Computed values

[r2SCAN+rVV10] chalcopyrite AgGaSe2: mean atomic volume = 24.5 Å^3/atom [experiment: volume = 24.42 Å³/atom (diffraction)]